Calculated properties

Experimentally, VO2 (low-temperature phase, P21/c) has a highest zone-centre phonon of 710 cm⁻¹ (infrared-active, E perpendicular to a_m, infrared spectroscopy). We ran r²SCAN+U on vanadium dioxide (P-1) (remark: without LO-TO splitting) and found that its highest-frequency Γ mode without LO–TO splitting is 855 cm-1.
We ran r²SCAN+U on CsMnP4O12 (P21) (remark: without LO-TO splitting) and found that its highest-frequency Γ mode without LO–TO splitting is 1329 cm-1.
We ran DFT (r2SCAN) on IrGeP (Pmn21) (remark: without LO-TO splitting) and found that its highest-frequency Γ mode without LO–TO splitting is 457 cm-1.
We ran r²SCAN+rVV10 on Bi4MnSe7 (C2/m) (remark: has imaginary modes; without LO-TO splitting) and found that its highest-frequency Γ mode without LO–TO splitting is 223 cm-1.
We ran r²SCAN+U on cobalt(II) chromate (Cmcm) (remark: without LO-TO splitting) and found that its highest-frequency Γ mode without LO–TO splitting is 983 cm-1.
When yttrium dioxymonocyanamide (P63/mmc) is calculated with DFT (r2SCAN) (remark: without LO-TO splitting), the highest-frequency Γ mode without LO–TO splitting is 2229 cm-1.
We ran r²SCAN+rVV10 on Hg2GeSe4 (I-4) (remark: without LO-TO splitting) and found that its highest-frequency Γ mode without LO–TO splitting is 279 cm-1.
When SmAuSn (P63mc) is calculated with DFT (r2SCAN) (remark: without LO-TO splitting), the highest-frequency Γ mode without LO–TO splitting is 153 cm-1.
When ZnTiN2 (Pna21) is calculated with DFT (r2SCAN) (remark: without LO-TO splitting), the highest-frequency Γ mode without LO–TO splitting is 770 cm-1.
Experimentally, RbCoCl3 (P63/mmc) has a highest zone-centre phonon of 272.6 cm⁻¹ (hexagonal perovskite, single crystal, 11 K, polarized Raman scattering). When rubidium cobalt trichloride (P63/mmc) is calculated with r²SCAN+U+rVV10 (remark: without LO-TO splitting), the highest-frequency Γ mode without LO–TO splitting is 288 cm-1.
When YPt2In (P63/mmc) is calculated with DFT (r2SCAN) (remark: without LO-TO splitting), the highest-frequency Γ mode without LO–TO splitting is 177 cm-1.
When Ca3Ga3SbSi2O14 (P321) is calculated with DFT (r2SCAN) (remark: without LO-TO splitting), the highest-frequency Γ mode without LO–TO splitting is 997 cm-1.
When GdBiO3 (R-3) is calculated with DFT (r2SCAN) (remark: without LO-TO splitting), the highest-frequency Γ mode without LO–TO splitting is 567 cm-1.
When CuInTeS (Cc) is calculated with r²SCAN+rVV10 (remark: without LO-TO splitting), the highest-frequency Γ mode without LO–TO splitting is 298 cm-1.
When Sr3Ga2Sb4 (C2/c) is calculated with r²SCAN+rVV10 (remark: without LO-TO splitting), the highest-frequency Γ mode without LO–TO splitting is 202 cm-1.
We ran r²SCAN+rVV10 on C7H7KO6S (P-1) (remark: without LO-TO splitting) and found that its highest-frequency Γ mode without LO–TO splitting is 3628 cm-1.
When CsAuS (Cmcm) is calculated with r²SCAN+rVV10 (remark: without LO-TO splitting), the highest-frequency Γ mode without LO–TO splitting is 325 cm-1.
We ran r²SCAN+U on clinopyroxene SrMnGe2O6 (remark: without LO-TO splitting) and found that its highest-frequency Γ mode without LO–TO splitting is 826 cm-1.
When CuCrF6 (R-3) is calculated with r²SCAN+U (remark: without LO-TO splitting), the highest-frequency Γ mode without LO–TO splitting is 534 cm-1.
We ran DFT (r2SCAN) on Na5TaO5 (C2/c) (remark: without LO-TO splitting) and found that its highest-frequency Γ mode without LO–TO splitting is 764 cm-1.
When RbH2PO4·H2O (P21/c) is calculated with DFT (r2SCAN) (remark: without LO-TO splitting), the highest-frequency Γ mode without LO–TO splitting is 3692 cm-1.
When half-Heusler LuPtSb (F-43m) is calculated with DFT (r2SCAN) (remark: without LO-TO splitting), the highest-frequency Γ mode without LO–TO splitting is 147 cm-1.
When SrAuScSe3 (P21/m) is calculated with DFT (r2SCAN) (remark: has imaginary modes; without LO-TO splitting), the highest-frequency Γ mode without LO–TO splitting is 253 cm-1.
When Ca2TiVO6 (P21/c) is calculated with r²SCAN+U (remark: has imaginary modes; without LO-TO splitting), the highest-frequency Γ mode without LO–TO splitting is 806 cm-1.
We ran r²SCAN+U on bismuth nickel manganese oxide (C2/c) (remark: without LO-TO splitting) and found that its highest-frequency Γ mode without LO–TO splitting is 639 cm-1.
We ran DFT (r2SCAN) on KZn(HPO4)(H2PO4)·H2O (P-1) (remark: without LO-TO splitting) and found that its highest-frequency Γ mode without LO–TO splitting is 3579 cm-1.
We ran r²SCAN+U on K2Ni3F8 (C2/m) (remark: without LO-TO splitting) and found that its highest-frequency Γ mode without LO–TO splitting is 442 cm-1.
When GaRuSbO6 (P42nm) is calculated with DFT (r2SCAN) (remark: without LO-TO splitting), the highest-frequency Γ mode without LO–TO splitting is 785 cm-1.
When RbSrCl3 (Pnma) is calculated with r²SCAN+rVV10 (remark: without LO-TO splitting), the highest-frequency Γ mode without LO–TO splitting is 240 cm-1.
We ran r²SCAN+U on Co2(TeO3)F2 (Pnma) (remark: without LO-TO splitting) and found that its highest-frequency Γ mode without LO–TO splitting is 793 cm-1.
When Nd4Ni3O8 (I4/mmm) is calculated with r²SCAN+U (remark: without LO-TO splitting), the highest-frequency Γ mode without LO–TO splitting is 558 cm-1.
We ran r²SCAN+rVV10 on InRhF6 (C2/m) (remark: without LO-TO splitting) and found that its highest-frequency Γ mode without LO–TO splitting is 625 cm-1.